DFT results

According to PBEsol, Pt3NiAl4 (space group R3) (+1% biaxial strain in the (0001) plane, other dimensions held) (remark: without LO-TO splitting) has a highest-frequency Γ mode without LO–TO splitting of 357 cm-1.
At the PET-OMAD-S (machine-learned potential) level, InGaS3 (space group P63/mmc) shows a lowest ω_opt(Γ) (< 0 if imaginary) of -142.0 cm-1.
At the PBEsol level, vanadium(IV) oxide (space group P21/c) (using the HfO2 cell parameters) shows an average nearest-neighbor distance of 1.804 Å and an average distance from the V site to its 7 nearest neighbors of 2.193 Å.
At the PBEsol level, Na6Cl5I (space group Cmmm) shows an average volume per atom of 24.1 Å³ per atom.
According to PBEsol, ZrHf2C3 (space group P-3m1) has a ΔHf of -1.00 eV/atom.
According to PBEsol, Mn2CuCoGe2 (space group P-6m2) (uniaxial strain ε = +1.6% along [1-100]) has a net magnetic moment μ of 0.99 μB per atom.
At the PBEsol level, ordered Hf0.5Ti0.5NbN2 (space group Pmm2) (+1.5% equibiaxial strain in (001)) shows a length of lattice vector a of 3.128 Å, a b-axis lattice constant of 4.438 Å, a lattice parameter c of 6.136 Å, a crystal density of 9.130 g/cm³, an average nearest-neighbor distance of 2.170 Å and a minimum first-shell distance around Nb of 2.191 Å.
According to LDA, Rb4HgP2 (space group R-3m) (remark: doubtful: it includes the strain energy of another functional's geometry) has a ΔHf of -0.39 eV/atom.
According to PBEsol, B4N3P (space group Cm) (-0.75% equibiaxial strain in (001)) (remark: without LO-TO splitting) has a highest-frequency Γ mode without LO–TO splitting of 1089 cm-1.
According to PBEsol, Fe2PSe5 (space group Imma) has an average volume per atom of 22.0 Å³ per atom.
According to PBEsol, CaCu5-type LaCo5 (space group P6/mmm) (-0.8% equibiaxial strain in (11-20)) has a N(E) within ~0.2 eV of EF of 1.592 states/eV per atom, a spin polarization near the Fermi level of -79.22 %, a largest local magnetic moment (spin contribution) of 1.452 Bohr magnetons, a total energy per atom referenced to zero strain of 1.030 meV per atom and a mean in-plane stress (negative in compression) of -1.479 GPa. Experiment gives unstrained LaCo5 (P6/mmm) an ordered moment of 1.6 μB (for Co, 293 K, time-of-flight neutron powder diffraction).
According to MACE-MPA-0 (machine-learned potential), β-lithium sulphate (space group P21/c) has an average volume per atom of 12.4 Å³ per atom. In the lab, it shows a volume of 11.70 Å³/atom (diffraction).
According to PBE, ordered Ba0.5Ca0.5TiO3 (space group P4/mmm) (P = 8 GPa) has an electron effective mass of 0.57 m_0.
According to PBE+D3(BJ), cadmium(II) chloride (space group R-3m) has an εs of 7.0.
At the r2SCAN level, tetragonal Ruddlesden-Popper Sr3Hf2O7 (P = 6 GPa) shows an electron effective mass of 0.50 m_0.
According to r2SCAN, NaLaMo2O8 (space group I-4) (at 4 GPa) has a theoretical VBM–CBM gap of 3.86 eV.